Calculated properties

r2SCAN run on CaLi4P2 (R-3m) finished: mean atomic volume = 17 A^3/atom
r2SCAN run on HgMgSe2 (I-42d), (110) face finished: E_surf = 0.3 J/m2
rev-vdW-DF2 run on rhombohedral BiAlO3 (R3c) finished: theoretical band-gap energy = 2.8 eV
r2SCAN run on Ag2GaBS4 (I-4), (121) surface finished: E_surf = 0.5 J/m2
r2SCAN+rVV10 run on Te4Ti (P4/mcc) finished: G-modulus = 23 GPa, elastic modulus = 57 GPa
HSE06 run on Sb4O(NO3)(PO4)3 (Cm) finished: theoretical direct gap E_g^dir = 4.00 eV
r2SCAN with spin-orbit coupling, by independent particles and with the shift to HSE06's gap run on CaTe2O5 (P21/c), gap: HSE06, wavelength: 589, thickness: 500 finished: spread in the absorption edge across light polarizations with SOC = 0.24 eV, linear absorption coefficient at a wavelength of 589 nm including spin-orbit effects = 0 per μm, upper limit of solar power conversion efficiency (PCE) for a 500 nm film with SOC included = 0.0 %, high-frequency dielectric constant in the independent-particle approximation with spin-orbit coupling = 3.77, Abbe number with SOC = 27.1
r2SCAN+rVV10 run on AgGaS3Zn (I-42d), neutral Ag vacancy defect finished: vacancy-induced Δμ_tot = 0.00 Bohr magnetons
r2SCAN+rVV10 run on Br3Hg2Te (P21/c), (10-2) face finished: EA (semi-local DFT) = 4.81 eV, E_vac − E_VBM (semilocal DFT) = 6.95 eV
RPBE run on Au5Sn2 (C2/c) (remark: +1.29 eV and +0.93 eV on other faces) finished: adsorption energy of atomic oxygen at the GGA-RPBE level = 1.14 eV
HSE06 run on Mn3O6W (R-3) finished: mean atomic volume = 12 A^3/atom; vs expt.: volume = 11.96 Å³/atom (diffraction)
HSE06 run on Al3Gd3O12Sc2 (P1) finished: theoretical direct gap E_g^dir = 6.29 eV
r2SCAN run on Ba4O16PdSn11 (Pm), (101) face (remark: perhaps lowered by a distortion) finished: E_surf = 0.4 J/m2
r2SCAN, under hydrostatic pressure run on Ta3N5 (Cmcm) finished: hydrostatic bulk modulus = 259 GPa
r2SCAN+rVV10 run on CaZn4Te5 (P3m1) finished: magnetic moment = 0.0 μB per atom
r2SCAN run on Hf3N4Y (P63/mmc) finished: mean atomic volume = 12 A^3/atom
PBEsol run on CaGa2Pt4 (P42/mnm), (311) face finished: E_surf = 1.5 J/m2
r2SCAN+rVV10 run on Be2Se3Zn (Cc) finished: theoretical direct gap E_g^dir = 3.32 eV
r2SCAN run on Nb4Rh4P4H (Pm), no spin finished: formation energy from the elements = -0.8 eV atom⁻¹
a search for surface states (r2SCAN+rVV10) run on CdSnTe4Tl2 (I-42m) (remark: may differ on a face or cut of like energy; a narrow gap among heavy atoms, without spin-orbit coupling) finished: theoretical band gap narrowing due to unoccupied surface states = 0.00 eV, theoretical extent of occupied surface states into the band gap = 0.00 eV, theoretical total in-gap energy width of surface states = 0.00 eV
r2SCAN run on CuMgPd2 (I4/mmm) finished: G-modulus = 50 GPa, elastic modulus = 133 GPa
r2SCAN run on Al8NiSc2 (P4/mmm), F at an interstitial site finished: binding energy of a single interstitial F atom = 2.41 eV, excess volume of the cell with one added F atom over the pristine cell = 6.8 Å^3, change in total cell magnetisation on addition of one fluorine atom = 0.00 Bohr magnetons
r2SCAN+rVV10 run on USe2Cl2 (C2/m) finished: formation energy from the elements = -1.6 eV atom⁻¹
r2SCAN run on Ag5Al7Ba (Imm2), neutral Al vacancy defect, Al-rich finished: formation energy E_f = 0.8 eV
r2SCAN run on Ba24Nb15O64Te (R3m) finished: mean atomic volume = 17 A^3/atom
r2SCAN run on KHg (P-1) finished: mass per unit volume = 5.32 g/cm3, energy relative to the most stable decomposition products = -19 meV/atom, energy of cohesion = 0.92 eV atom⁻¹, DOS at the Fermi level = 0.36 per eV per atom; vs expt.: density = 5.41 g/cm³ (KHg type, triclinic, X-ray density, calculated from measured cell)
r2SCAN+rVV10 run on HgSnTe4Tl2 (I-42m), neutral Sn vacancy defect, Sn-rich finished: formation energy E_f = 2.1 eV
r2SCAN+rVV10 run on Ba3O6Ru (P21/c) finished: G-modulus = 20 GPa, elastic modulus = 57 GPa
r2SCAN run on L12 NbRu3, (110) face, slab: large finished: F adsorption energy (r2SCAN) = -1.714 eV
r2SCAN+rVV10 run on Cs2PtSb2 (Cmcm) finished: magnetic moment = 0.0 μB per atom
r2SCAN run on Hf4N3 (R3m), (10-11) face finished: F adsorption energy (r2SCAN) = -3.291 eV
r2SCAN run on Bi7Ru16TaO48 (P-31m) finished: formation energy from the elements = -1.2 eV atom⁻¹